Calculated properties

With HSE, we obtain for alpha-cobalt(II) sulfate a high-frequency dielectric constant ε_∞ of 2.91, an optical index n of 1.71, a refractive index anisotropy (Δn) of 0.027, a normal-incidence reflectivity from ε_∞ of 0.068 and a clamped-ion polarisability of 6.23 Å³ per formula unit.
With r²SCAN, we obtain for TaRuSb (F-43m, No. 216) a high-frequency dielectric constant ε_∞ of 17.6, a phonon contribution to the static permittivity of 12.0, an optical index n of 4.20, a refractive index anisotropy (Δn) of 0.000, a normal-incidence reflectivity from ε_∞ of 0.379 and a clamped-ion polarisability of 11.8 Å³ per formula unit.
Calculations on magnesium metastannate (I4/mcm, No. 140) with HSE yield a high-frequency dielectric constant ε_∞ of 3.64, an optical index n of 1.91, a refractive index anisotropy (Δn) of 0.011, a normal-incidence reflectivity from ε_∞ of 0.097 and a clamped-ion polarisability of 6.58 Å³ per formula unit.
With HSE, we obtain for tin(II) iodide (C2/m, No. 12) a high-frequency dielectric constant ε_∞ of 7.13, an optical index n of 2.67, a refractive index anisotropy (Δn) of 0.273, a normal-incidence reflectivity from ε_∞ of 0.207 and a clamped-ion polarisability of 18.4 Å³ per formula unit.
Calculations on Tl2PdCl4 (P4/mmm) with HSE yield a high-frequency dielectric constant ε_∞ of 3.66, an optical index n of 1.91, a refractive index anisotropy (Δn) of 0.080, a normal-incidence reflectivity from ε_∞ of 0.098 and a clamped-ion polarisability of 23.3 Å³ per formula unit.
With r²SCAN+U and PBEsol+U, we obtain for 6H-Ba3Cr2WO9 (P63/mmc, No. 194) a high-frequency dielectric constant ε_∞ of 5.59, a phonon contribution to the static permittivity of 13.3, an optical index n of 2.37, a refractive index anisotropy (Δn) of 0.079, a normal-incidence reflectivity from ε_∞ of 0.165 and a clamped-ion polarisability of 28.6 Å³ per formula unit.
Calculations on weissbergite (thallium antimony sulfide) with r²SCAN and r²SCAN+rVV10 yield a high-frequency dielectric constant ε_∞ of 9.17, a phonon contribution to the static permittivity of 37.1, an optical index n of 3.03, a refractive index anisotropy (Δn) of 0.581, a normal-incidence reflectivity from ε_∞ of 0.254 and a clamped-ion polarisability of 18.7 Å³ per formula unit. Experiment gives it an electronic permittivity of 10.732 (300 K, refractive index dispersion).
With HSE, we obtain for thallium(I) carbonate (C2/m, No. 12) a high-frequency dielectric constant ε_∞ of 4.30, an optical index n of 2.07, a refractive index anisotropy (Δn) of 0.217, a normal-incidence reflectivity from ε_∞ of 0.122 and a clamped-ion polarisability of 12.8 Å³ per formula unit.
Calculations on Ba2RuO2Se2 (C2/m, No. 12) with r²SCAN and HSE06 yield a high-frequency dielectric constant ε_∞ of 6.97, a phonon contribution to the static permittivity of 9.66, an optical index n of 2.64, a refractive index anisotropy (Δn) of 0.713, a normal-incidence reflectivity from ε_∞ of 0.203 and a clamped-ion polarisability of 24.7 Å³ per formula unit.
With HSE, we obtain for NiB4O7 (Cmcm, No. 63) a high-frequency dielectric constant ε_∞ of 3.17, an optical index n of 1.78, a refractive index anisotropy (Δn) of 0.036, a normal-incidence reflectivity from ε_∞ of 0.079 and a clamped-ion polarisability of 8.96 Å³ per formula unit.
With HSE, we obtain for YF3 (P63/m) a high-frequency dielectric constant ε_∞ of 2.29, an optical index n of 1.51, a refractive index anisotropy (Δn) of 0.048, a normal-incidence reflectivity from ε_∞ of 0.042 and a clamped-ion polarisability of 3.84 Å³ per formula unit. In the lab, YF3 (Pnma) shows an electronic permittivity of 2.453 (along c, 295 K, polarized infrared reflectance) and a refractive index of 1.46 (at 2500 nm).
Calculations on CrPO4 (Imma) with r²SCAN+U and HSE06 yield a high-frequency dielectric constant ε_∞ of 3.16, a phonon contribution to the static permittivity of 3.04, an optical index n of 1.78, a refractive index anisotropy (Δn) of 0.081, a normal-incidence reflectivity from ε_∞ of 0.078 and a clamped-ion polarisability of 7.11 Å³ per formula unit.
Calculations on CaMg2MoN4 (Pmn21, No. 31) with HSE yield a high-frequency dielectric constant ε_∞ of 4.74, an optical index n of 2.18, a refractive index anisotropy (Δn) of 0.053, a normal-incidence reflectivity from ε_∞ of 0.137 and a clamped-ion polarisability of 14.8 Å³ per formula unit.
Calculations on Dion–Jacobson RbPrNb2O7 (Imma, No. 74) with HSE yield a high-frequency dielectric constant ε_∞ of 3.85, an optical index n of 1.96, a refractive index anisotropy (Δn) of 0.159, a normal-incidence reflectivity from ε_∞ of 0.106 and a clamped-ion polarisability of 19.4 Å³ per formula unit.
With HSE, we obtain for YNbO2(TeO3)2 (Cmce) a high-frequency dielectric constant ε_∞ of 4.31, an optical index n of 2.08, a refractive index anisotropy (Δn) of 0.178, a normal-incidence reflectivity from ε_∞ of 0.122 and a clamped-ion polarisability of 21.0 Å³ per formula unit.
Calculations on ScTaSi2O8 (I-4m2) with HSE yield a high-frequency dielectric constant ε_∞ of 3.81, an optical index n of 1.95, a refractive index anisotropy (Δn) of 0.064, a normal-incidence reflectivity from ε_∞ of 0.104 and a clamped-ion polarisability of 14.4 Å³ per formula unit.
Calculations on C8H10K2N2Zn (C2/c, No. 15) with HSE yield a high-frequency dielectric constant ε_∞ of 2.39, an optical index n of 1.55, a refractive index anisotropy (Δn) of 0.013, a normal-incidence reflectivity from ε_∞ of 0.046 and a clamped-ion polarisability of 22.7 Å³ per formula unit.
With r²SCAN, we obtain for MgInGaF6 (P312, No. 149) a high-frequency dielectric constant ε_∞ of 2.43, a phonon contribution to the static permittivity of 9.63, an optical index n of 1.56, a refractive index anisotropy (Δn) of 0.012, a normal-incidence reflectivity from ε_∞ of 0.048 and a clamped-ion polarisability of 10.9 Å³ per formula unit.
With HSE, we obtain for FePdF6 (R-3, No. 148) a high-frequency dielectric constant ε_∞ of 3.23, an optical index n of 1.80, a refractive index anisotropy (Δn) of 0.065, a normal-incidence reflectivity from ε_∞ of 0.081 and a clamped-ion polarisability of 10.3 Å³ per formula unit.
Calculations on strontium nitride fluoride (Fd-3m, No. 227) with r²SCAN yield a high-frequency dielectric constant ε_∞ of 4.29, a phonon contribution to the static permittivity of 16.7, an optical index n of 2.07, a refractive index anisotropy (Δn) of 0.000, a normal-incidence reflectivity from ε_∞ of 0.122 and a clamped-ion polarisability of 9.41 Å³ per formula unit.
Calculations on BiGaCr2S6 (P21/m, No. 11) with r²SCAN and PBEsol+U yield a high-frequency dielectric constant ε_∞ of 10.0, a phonon contribution to the static permittivity of 7.35, an optical index n of 3.17, a refractive index anisotropy (Δn) of 0.330, a normal-incidence reflectivity from ε_∞ of 0.271 and a clamped-ion polarisability of 36.9 Å³ per formula unit.
With HSE, we obtain for TbCuS2 (P21/c) a high-frequency dielectric constant ε_∞ of 7.58, an optical index n of 2.75, a refractive index anisotropy (Δn) of 0.092, a normal-incidence reflectivity from ε_∞ of 0.218 and a clamped-ion polarisability of 12.2 Å³ per formula unit.
Calculations on BaYZn3CoO7 (Cmc21) with r²SCAN+U and HSE06 (remark: has imaginary modes) yield a high-frequency dielectric constant ε_∞ of 3.88, an optical index n of 1.97, a refractive index anisotropy (Δn) of 0.024, a normal-incidence reflectivity from ε_∞ of 0.107, a clamped-ion polarisability of 20.9 Å³ per formula unit and a maximum polar LO phonon wavenumber of 678 cm-1.
Calculations on silver vanadium phosphorus oxide (C2/m, No. 12) with r²SCAN (remark: has imaginary modes) yield a high-frequency dielectric constant ε_∞ of 4.59, a phonon contribution to the static permittivity of 12.8, an optical index n of 2.14, a refractive index anisotropy (Δn) of 0.191, a normal-incidence reflectivity from ε_∞ of 0.132 and a clamped-ion polarisability of 15.9 Å³ per formula unit.
With r²SCAN, we obtain for Mg3MoO6 (R-3, No. 148) a high-frequency dielectric constant ε_∞ of 4.29, a phonon contribution to the static permittivity of 22.8, an optical index n of 2.07, a refractive index anisotropy (Δn) of 0.048, a normal-incidence reflectivity from ε_∞ of 0.122 and a clamped-ion polarisability of 13.5 Å³ per formula unit.
Calculations on Ba2MnAlS5 (Cmc21, No. 36) with HSE yield a high-frequency dielectric constant ε_∞ of 6.00, an optical index n of 2.45, a refractive index anisotropy (Δn) of 0.316, a normal-incidence reflectivity from ε_∞ of 0.177 and a clamped-ion polarisability of 32.6 Å³ per formula unit.
Calculations on Ba3Sc2MoO9 (P-3m1, No. 164) with HSE yield a high-frequency dielectric constant ε_∞ of 4.49, an optical index n of 2.12, a refractive index anisotropy (Δn) of 0.015, a normal-incidence reflectivity from ε_∞ of 0.129 and a clamped-ion polarisability of 26.9 Å³ per formula unit.
Calculations on In6TeO12 (R-3, No. 148) with r²SCAN yield a high-frequency dielectric constant ε_∞ of 4.32, a phonon contribution to the static permittivity of 10.3, an optical index n of 2.08, a refractive index anisotropy (Δn) of 0.021, a normal-incidence reflectivity from ε_∞ of 0.123 and a clamped-ion polarisability of 29.3 Å³ per formula unit.
With HSE, we obtain for nickel selenate (Cmcm, No. 63) a high-frequency dielectric constant ε_∞ of 3.37, an optical index n of 1.84, a refractive index anisotropy (Δn) of 0.044, a normal-incidence reflectivity from ε_∞ of 0.087 and a clamped-ion polarisability of 7.40 Å³ per formula unit.
Calculations on alpha-cesium antimony chloride (P-3m1, No. 164) with HSE yield a high-frequency dielectric constant ε_∞ of 3.49, an optical index n of 1.87, a refractive index anisotropy (Δn) of 0.010, a normal-incidence reflectivity from ε_∞ of 0.092 and a clamped-ion polarisability of 48.6 Å³ per formula unit.
With HSE, we obtain for Ba2CoReO6 (Fm-3m) a high-frequency dielectric constant ε_∞ of 5.50, an optical index n of 2.35, a refractive index anisotropy (Δn) of 0.000, a normal-incidence reflectivity from ε_∞ of 0.162 and a clamped-ion polarisability of 19.0 Å³ per formula unit.
Calculations on BaSbO2Cl (Cmcm, No. 63) with r²SCAN yield a high-frequency dielectric constant ε_∞ of 3.76, a phonon contribution to the static permittivity of 6.67, an optical index n of 1.94, a refractive index anisotropy (Δn) of 0.141, a normal-incidence reflectivity from ε_∞ of 0.102 and a clamped-ion polarisability of 12.1 Å³ per formula unit.